DFT results

Within r²SCAN+SOC, tetragonal Hf1 Ir2 Sc1 (P4₂/mmc) is found to have a volume per atom of 17.1 A^3/atom.
rhombohedral Ag1 Ca1 Cl1 Te1 (R-3m) was studied in r²SCAN+D3(BJ), where its volume per atom equals 26.1 A^3/atom.
trigonal Cd2 Mg4 S5 Se1 (P3m1) was studied in PET-MAD-S 1.6 (machine-learned potential), where its volume per atom equals 24.1 A^3/atom.
CsKI2O6 (Pm) (-0.75% biaxial strain in the (001) plane) was studied in MACE-MPA-0+D3(BJ) (machine-learned potential), where its volume per atom equals 19.2 A^3/atom.
Experimentally, unstrained C8H10N2O6 (P1) has a volume of 9.63 Å³/atom (293 K, diffraction). Within rVV10, triclinic C₈H₁₀N₂O₆ (P1) (-2.4% axial strain in the [100] direction) (remark: doubtful: the cell isn't fully relaxed) is found to have a volume per atom of 9.0 A^3/atom.
orthorhombic Pb1 Ti5 (Cmmm) was studied in HSE06, where its volume per atom equals 18.1 A^3/atom.
SnPb2TeO4Br2 (Amm2) (+1.2% biaxial strain in the (100) plane) was studied in HSE06, where its volume per atom equals 20.9 A^3/atom.
Within rMS-RPBEl, tetragonal Al1 Ta5 W4 (P4/mmm) is found to have a volume per atom of 16.7 A^3/atom.
Pt5Zn (P4/mmm) was studied in vdW-DF-C09, where its volume per atom equals 14.8 A^3/atom.
tetragonal Ca1 Sb2 Sc1 (I4/mmm) ((001) in-plane biaxial strain of +3.6%) was studied in LDA, where its volume per atom equals 27.6 A^3/atom.
Within PBEsol, orthorhombic Ag1 Ni2 Sn1 (Ama2) (at p = 4 GPa) is found to have a volume per atom of 13.9 A^3/atom.
tetragonal Se4 V1 Zn2 (I-4) was studied in PBEsol, where its volume per atom equals 23.2 A^3/atom.
Within HSE06, PbCl2F (I4/mmm) is found to have a volume per atom of 32.6 A^3/atom.
CaC4O4 (I41/amd) (-1.6% uniaxial strain along [100]) was studied in CHGNet 0.3.0 (machine-learned potential), where its volume per atom equals 13.7 A^3/atom.
orthorhombic C2 Cl4 N3 P1 (Cmcm) ((010) in-plane biaxial strain of +1.5%) was studied in LDA, where its volume per atom equals 18.1 A^3/atom.
Sn5CdTe6 (C2/m) (+2% uniaxial strain along [010]) was studied in SG4, where its volume per atom equals 30.1 A^3/atom.
As measured, InTe (Fm-3m) at ambient pressure has a volume of 29.22 Å³/atom (diffraction). NaCl-type indium monotelluride (at p = 1.5 GPa) was studied in PBEsol, where its volume per atom equals 28.1 A^3/atom.
Experiment gives unstrained KNbO3 (P4mm) a volume of 12.98 Å³/atom (diffraction). cubic potassium niobate (+1% axial strain in the [001] direction) was studied in HSE06, where its volume per atom equals 12.7 A^3/atom.
Within PET-OMat-S (machine-learned potential), orthorhombic La4 N4 Ni1 Pd1 (Cmmm) ((001) in-plane biaxial strain of +3.6%) is found to have a volume per atom of 18.4 A^3/atom.
Within r2SCAN, tetragonal Al2 Ru1 (I4/mmm) ((100) in-plane biaxial strain of -1.5%) is found to have a volume per atom of 13.4 A^3/atom.
Within HSE06, lithium niobate-type zinc metagermanate is found to have a volume per atom of 9.5 A^3/atom.
orthorhombic Co1 Fe3 Mn2 (Cmmm) was studied in PBEsol, where its volume per atom equals 10.0 A^3/atom.
Experiment gives C5H12O4 (I-4) at ambient pressure a volume of 7.49 Å³/atom (15 K, diffraction). Within rVV10, tetragonal C₅H₁₂O₄ (I-4) (at p = 4 GPa) is found to have a volume per atom of 6.5 A^3/atom.
monoclinic Ca1 P4 Sr1 (C2) was studied in PET-MAD-S 1.6 (machine-learned potential), where its volume per atom equals 22.4 A^3/atom.
Experimentally, unstrained C16H28CuN2O2 (C2/c) has a volume of 9.14 Å³/atom (173 K, diffraction). monoclinic C₁₆H₂₈CuN₂O₂ (C2/c) ((100) in-plane biaxial strain of -0.75%) was studied in rVV10, where its volume per atom equals 8.5 A^3/atom.
cubic Be1 In5 O8 (F-43m) was studied in r2SCAN, where its volume per atom equals 12.7 A^3/atom.
Within SevenNet-l3i5 (machine-learned potential), orthorhombic Co1 Mn1 Ni6 (Pmm2) is found to have a volume per atom of 11.0 A^3/atom.
Within SevenNet-0 (machine-learned potential), orthorhombic Ni2 Sc2 Zn1 (Immm) (at p = 4 GPa) is found to have a volume per atom of 15.5 A^3/atom.
Within r2SCAN, tetragonal Cu1 Ru2 Ti3 (I4/mmm) (I4/mmm atomic arrangement with 67% mixed pairs) is found to have a volume per atom of 14.4 A^3/atom.
Ni7Pd9 (I4/mmm) was studied in PBEsol (remark: doubtful), where its volume per atom equals 12.9 A^3/atom.
Within r2SCAN, Hf4TiN4 (I4/m) is found to have a volume per atom of 12.4 A^3/atom.
Within PBEsol, monoclinic As4 Ga5 In1 P2 (Pm) ((001) in-plane biaxial strain of -1.2%) is found to have a volume per atom of 22.2 A^3/atom.